HSE06 run on DyH2I in #166 (remark: 4f levels left out) finished: calculated smallest direct band-gap energy Eg,dir = 2.68 eV, calculated energy gap including spin-orbit interaction = 2.24 eV
r2SCAN+rVV10 run on Na2HgSiTe4 in #82 finished: volume per atom = 34.5 Å^3/atom
r2SCAN+rVV10 run on Cs2SnAs2Se9 in P21 finished: volume per atom = 31.0 Å^3/atom; vs expt.: volume 31.02 Å³/atom (296 K, diffraction)
r2SCAN run on CuZnSb in #216 finished: net magnetization = 0.00 μB per atom